Calculated properties

We ran DFT (r2SCAN) on La3Sn intermetallic in No. 223 and found that its volume is 33.8 Å³/atom. Measurements on La3Sn (Pm-3m) find a volume of 33.65 Å³/atom (diffraction).

When V2SiO6 in No. 14 is calculated with r2SCAN+U, the density is 3.96 g/cm³.

We ran r2SCAN+rVV10 on TaC2O6 in Pbam and found that its magnetic moment is 0.00 μB/atom.

When Mn3Ir4Ga intermetallic in No. 187 is calculated with DFT (r2SCAN), the bulk modulus is 216 GPa.

When La2Sc3Ni5 intermetallic in No. 194 is calculated with DFT (r2SCAN), the volume is 20.2 Å³/atom.

When the cesium rubidium arsenide CsRb2As in No. 225 is calculated with DFT (r2SCAN), the formation energy is -0.40 eV/atom.

We ran DFT (r2SCAN) on NaSc(CO3)2 in No. 148 and found that its shear modulus is 34.7 GPa and its Young's modulus is 87.7 GPa.

When CoFe3In3O10 in R3m is calculated with r2SCAN+U, the density is 6.02 g/cm³ and the energy above competing phases is 20 meV/atom.

When CaNdNi6 intermetallic in No. 160 is calculated with DFT (r2SCAN), the density is 7.70 g/cm³, the energy above competing phases is 8 meV/atom and the states at Fermi level is 0.76 per eV per atom.

We ran r2SCAN+rVV10 on the yttrium bismuth sulfide YBiS3 in No. 5 (no spin) and found that its density is 5.60 g/cm³ and its cohesive energy is 4.59 eV/atom.

We ran r2SCAN+rVV10 on Zn3TeSe2O4 in No. 14 and found that its density is 5.57 g/cm³, its energy above competing phases is 38 meV/atom and its cohesive energy is 3.58 eV/atom.

When VMoCoAgZnSi in P1 is calculated with DFT (r2SCAN), the energy above competing phases is 94 meV/atom and the states at Fermi level is 0.51 per eV per atom.

When MnFeN in Pmn21 is calculated with DFT (r2SCAN), the formation energy is -0.27 eV/atom.

When MgCuZn3 in R-3m is calculated with DFT (r2SCAN), the magnetic moment is 0.00 μB/atom.

We ran r2SCAN+U on Ca4NiO5 in R-3m and found that its formation energy is -2.84 eV/atom.

When WFe intermetallic in No. 221 is calculated with DFT (r2SCAN), the density is 14.60 g/cm³, the energy above competing phases is 243 meV/atom, the cohesive energy is 6.07 eV/atom and the states at Fermi level is 0.48 per eV per atom.

When Mg9CoPd2Au6 intermetallic in No. 162 (double counting: fixed, bands: r2scan, kelvin: 600) is calculated with r2SCAN+DMFT at 600 K with a fixed double counting, paramagnetic, the paramagnet's gap by DMFT is 0.0 eV, the paramagnet's largest lasting local moment along one axis by DMFT is 0.90 μB and the largest instantaneous local moment along one axis by DMFT is 1.40 μB.

We ran DFT (r2SCAN) on a (01-11) slab of sodium iron nitride NaFe4N4 in No. 164 and found that its surface energy is 1.41 J/m2.

We ran DFT (r2SCAN) on a (12-35) slab of Mn2Fe2Co intermetallic in No. 166 and found that its surface energy is 2.13 J/m2.

When the scandium indium sulfide ScInS2 in No. 166 is calculated with optB86b-vdW, the formation energy is -1.42 eV/atom.

We ran r2SCAN+U on MgMn3O4 in P-43m and found that its largest atomic moment is 4.02 μB, its magnetisation is 0.00 T and its lead of parallel spins over the best other order is -141.8 meV per magnetic atom.

When PaSc3Ir3PtSb3Te in No. 160 is calculated with DFT (r2SCAN), the volume is 22.0 Å³/atom.

We ran DFT (PBEsol) on the manganese aluminum carbide Mn2AlC in No. 166 and found that its density is 5.79 g/cm³ and its energy above competing phases is 23 meV/atom.

We ran DFT (r2SCAN) on the platinum iridium oxide Pt2IrO6 in No. 10 and found that its magnetic moment is 0.00 μB/atom.